compound & symmetry & method & calculated band gap [eV] & experiment \\
\hline
Tc₃Nb₃Na₂Te₆ & Pm & r²SCAN+rVV10 & 0.00 & - \\
M-yttrium tantalate & C2/c & DFT-HSE06 & 5.71 & band gap 5.0 eV (transmittance) \\
PbBaI₂Cl₂ & P-4m2 & HSE06+D3 & 2.54 & - \\
β-stannous fluoride & P2₁2₁2₁ & DFT-HSE06 & 4.23 & - \\
KAuI3 & I4/mmm & DFT-HSE06 & 0.60 & - \\
CaBF₅ & C2/c & DFT-PBE & 6.82 & - \\
HgLuBaF₇ & I4mm & DD-r²SCANH with spin-orbit coupling & 6.83 & - \\
AgK₂CsO₂ & I4/mmm & DFT-HSE06 & 2.76 & - \\
Nb₂Rb₃AsSe₁₁ & Cc & DFT-HSE06 & 1.95 & - \\
Li₃SbSe₄ & P-42m & DFT-HSE06 & 1.72 & - \\
Li2AgSn & F-43m & DFT-r2SCAN & 0.00 & - \\
Ba2CaHgO4 & P4/mmm & DFT-HSE06 & 1.94 & - \\
MnF2 & P-3m1 & r²SCAN+U & 2.96 & MnF2 (rutile, P42/mnm): band gap 9.0 eV \\
Cs5InTe4 & I-4 & DFT-HSE06 & 2.26 & - \\
K2CuSb & Cmcm & DFT-HSE06 & 1.75 & - \\
ThCr₆O₈ & Cmmm & DFT-HSE06 & 2.96 & - \\
Ga4B9N9Se4 & P3m1 & DFT-HSE06 & 2.97 & - \\
TaN₂H & Pnma & DFT-HSE06 & 2.41 & - \\
dimolybdenum nitride & P-31m & DFT-r2SCAN & 0.00 & Mo2N (phase not stated): band gap 0 eV (a metal, no gap) \\
RbNiCl3 & P63/mmc & r²SCAN+U & 3.38 & - \\
LiVMoCl6 & P312 & r²SCAN+U & 2.38 & - \\
CaMnAsF & P4/nmm & DFT-r2SCAN & 0.88 & - \\
WAlGdO₆ & P-31c & DFT-HSE06 & 4.65 & - \\
IrPbLiF₆ & R3 & DFT-HSE06 & 4.17 & - \\
TcSnBa₂O₆ & Fm-3m & DFT-r2SCAN & 1.02 & - \\
Tl2Te3 & C2/c & DFT-HSE06 & 0.91 & band gap 0.7 eV (single crystal, conductivity and Hall effect) \\
CsNO3 & Pmmn & DFT-HSE06 & 5.23 & - \\
manganese(III) fluoride & Pnma & r²SCAN+U & 0.58 & - \\
LiRbSi₂O₅ & Cc & DD-r²SCANH with spin-orbit coupling & 8.48 & - \\
Rb2NaCrI6 & P-3m1 & DFT-r2SCAN & 1.47 & - \\
Zn₃AuRh₂U₃ & P-62m & DFT-r2SCAN & 0.00 & - \\
AuPbF₈ & C2/m & DFT-r2SCAN & 1.12 & - \\